According to r²SCAN, Li4Si (I4/m) has a ρ of 1.20 g/cm3, an energy relative to the most stable decomposition products of 16 meV per atom, an energy of cohesion of 2.42 eV per atom and a density of states at the Fermi energy of 0.12 per eV per atom.
At the r²SCAN level, Ba₂YTaO₆ (I4/m) shows a ρ of 7.05 g/cm3, an energy relative to the most stable decomposition products of -85 meV per atom and an energy of cohesion of 6.80 eV per atom.
According to r2SCAN+rVV10, CuSe₂Br (P2₁/c) has a CBM effective mass of 1.11 m_e.
According to r²SCAN, Ca₃Co(CN)₃ (P6₃/m) has a magnetic moment per atom of 0.00 Bohr magnetons per atom.
According to HSE, Tl2FeIF4 (P4/mmm) has a theoretical E_g (direct) of 1.69 eV.
According to r²SCAN, PbScO₂F (P4/mmm) has an electronic dielectric constant of 5.79, a min. optical phonon freq. of -185 1/cm, a highest zone-centre vibrational frequency including the LO shift of 634 1/cm, a largest principal refractive index of 2.46 and a largest principal value of Z*(Sc) of 4.54 e.
According to HSE, As₂O₂S (Pmn2₁) has a theoretical bandgap of 3.56 eV.
At the r2SCAN+rVV10 level, PbZrS₃ (Pnma) shows a min. optical phonon freq. of 28 1/cm and a highest zone-centre vibrational frequency including the LO shift of 346 1/cm.
At the r²SCAN level, MgS (F-43m) shows a mean atomic volume of 22.8 Å³/atom. When MgS (Fm-3m) is measured, the volume is 17.61 Å³/atom (diffraction).
According to an independent-particle absorption spectrum (r2SCAN+D4, shifted to HSE06's gap), GaTeCl (Pnnm) (remark: by direct transitions alone, 0.13 eV above the indirect gap) has a threshold energy hν for an absorption coefficient of 1 per micron of 3.18 eV.
At the HSE level, CsCu₃S₂ (P3̄m1) shows a magnetic moment per atom of 0.00 Bohr magnetons per atom.
At the a sum over the Fermi surface (r2SCAN on LDA's structure, without spin-orbit coupling) level, Zr4PSI4 (P2/m) shows a mean plasma frequency of 3.42 eV, a smallest principal plasma frequency of 0.70 eV, a maximum plasma frequency over all directions of 4.16 eV, a v_F (rms) of 5.05 10⁵ m/s, a resistivity scaling figure of merit ρ_0 × λ of 26.9 10⁻¹⁶ Ω m² and a product of bulk resistivity and mean free path along the most favourable axis of 18.3 10⁻¹⁶ Ω m².
According to r²SCAN, RbInO₂ (R3̄m) (temperature: 300, carriers: electrons, doping: 19) has an AMSET-calculated n-type mobility at 300 K along the axis with the second-highest mobility of 107 cm2/V·s, a relative contribution of polar optical phonons to electron scattering in the pure crystal at 300 K of 98 %, an inverse electron lifetime due to polar phonons in the impurity-free crystal at 300 K of 56.1 per ps, a conduction-band deformation potential of 4.8 eV, a clamped-ion permittivity ε_∞ used for AMSET transport calculations of 3.8 and an ε_static as supplied to AMSET of 10.6.
According to r²SCAN, PbZr(BO₃)₂ (R3̄) (temperature: 300) has a highest principal lattice thermal conductivity (LTC) at 300 K from an r2SCAN phonon BTE calculation of 2.59 W/mK, a smallest principal value of the lattice thermal conductivity tensor at 300 K from the Boltzmann transport equation with r²SCAN of 1.70 W/mK, a highest-to-lowest directional ratio of lattice thermal conductivity κ_l at 300 K obtained by solving the BTE with r2SCAN force constants of 1.52, an isotopically pure average lattice thermal conductivity at 300 K (r2SCAN, BTE) of 2.35 W/mK, a mean relative phonon linewidth at 300 K (r2SCAN) of 3.7 % and a phonon MFP at 50% of cumulative κ_L at 300 K from the Boltzmann transport equation with r2SCAN of 3.5 nm.
At the HSE level, KBaNbO₄ (Aem2) shows a formation energy from the elements of -2.69 eV per atom.
According to r²SCAN, Nb₃MoC₄ (R3̄m) has a magnetic moment per atom of 0.00 Bohr magnetons per atom.
According to r2SCAN+rVV10, Na₂SrSnS₄ (Fmm2) (remark: without LO-TO splitting) has a highest Γ-point phonon frequency of 356 1/cm.
According to r2SCAN+rVV10, CaHgCl4 (P-1) has a formation energy from the elements of -1.78 eV per atom.
According to the Hubbard-I limit (on PBEsol, with multiplets scaled to measurement), YbF₂ (P6̄2m) has a f-ion oxidation state (Hubbard-I) of 2.
According to r2SCAN+rVV10, AgAsSe (R3̄m) has a formation energy from the elements of -0.01 eV per atom.
At the phonons alone in PBEsol, at 300 K level, YPt₂ (Cmcm) shows an electron MFP at 300 K of 12.0 nm.
At the r2SCAN+rVV10 level, Ca₃B₂C₄N₄ (C2/m) shows a formation energy from the elements of -0.45 eV per atom.
According to r2SCAN+rVV10, Cr₂S₃ (Immm) has a mean atomic volume of 17.6 Å³/atom.
At the r2SCAN+rVV10 level, NaGe₃TaO₉ (P6̄c2) shows a theoretical bandgap of 4.36 eV.